NbPd2Pt [I4/mmm]
functional: r2SCAN, from the optical spectrum
ħω_p (Drude): 4.81 eV

BaNiGe [Pnma]
functional: r2SCAN meta-GGA
average volume per atom: 25.2 Å³ per atom
lab value: volume = 25.03 Å³/atom (293 K, diffraction)

BaSrO2 [R-3m]
functional: HSE06 hybrid DFT
heat of formation: -2.64 eV/atom

KIBr2Cl2 [Ima2]
functional: r2SCAN+rVV10
average volume per atom: 33.2 Å³ per atom